Computed values

Within SevenNet-0 (machine-learned potential), rock-salt tantalum carbide (under 3 GPa) is found to have an atomic volume of 11 Å³/atom. When TaC (Fm-3m) at ambient pressure is measured, the volume is 11.04 Å³/atom (diffraction).
PdPtGeSi (Pm, No. 6) (uniaxially strained by -1.2% along [001]) was studied in r2SCAN meta-GGA, where its computed energy gap equals 0.0 eV.
zinc-blende mercury selenide (F-43m, No. 216) was studied in PET-OMAD-S (machine-learned potential) (remark: without LO-TO splitting), where its ω_max(Γ) equals 125 cm-1. In the lab, it shows a highest zone-centre phonon of 132 cm⁻¹ (far-infrared reflectivity).
Within GLLB-SC, a 2D sheet of ZrPtS2Se2 is found to have a reciprocal of the direction-averaged inverse hole effective mass of 0.616 m_0.
A 2D sheet of TiMo2S4Se2 was studied in SevenNet-0 (machine-learned potential), where its formation energy from the elements equals -0.9 eV per atom.
SnTi2O6 (C222) was studied in rigid-ion Morse (force field), where its atomic volume equals 21 Å³/atom.
Within GGA-PBE, Ca2PtZn (Amm2) (+0.8% uniaxial strain along [010]) is found to have a unit cell dimension a of 4.344 Å, a b-axis lattice constant of 4.261 Å, a unit cell dimension c of 10.78 Å, a volumetric mass density of 5.671 g/cc, an average nearest-neighbor distance of 2.823 Å and a shortest Zn–neighbor distance in the first coordination shell of 2.570 Å.
Within GGA-PBEsol, Sr2ZrRuO6 (P4/mmm) is found to have a formation energy from the elements of -2.6 eV per atom.